Simulation summary

When 4H-tin disulfide (P6_3mc, hexagonal) (at 4 GPa) is calculated with PBEsol+D3, the computed energy gap is 0.70 eV. In experiments on SnS2 (4-layer polytype, P63mc) at ambient pressure, the band gap is 2.22 eV (optical absorption). We ran r²SCAN+rVV10 on Ca2RuIrGaSi (Pmm2) and found that its computed energy gap is 0.00 eV. We ran DFT (PBEsol) on LaSi6Y2 (P6/mmm, hexagonal) and found that its computed energy gap is 0.00 eV. When orthorhombic barium disilicide (Pnma, orthorhombic) (-3% axial strain along [010] at fixed cross-section) is calculated with hybrid DFT (HSE06), the computed energy gap is 1.31 eV. In experiments on unstrained BaSi2 (orthorhombic BaSi2 type, Pnma), the band gap is 1.3 eV (300 K, indirect).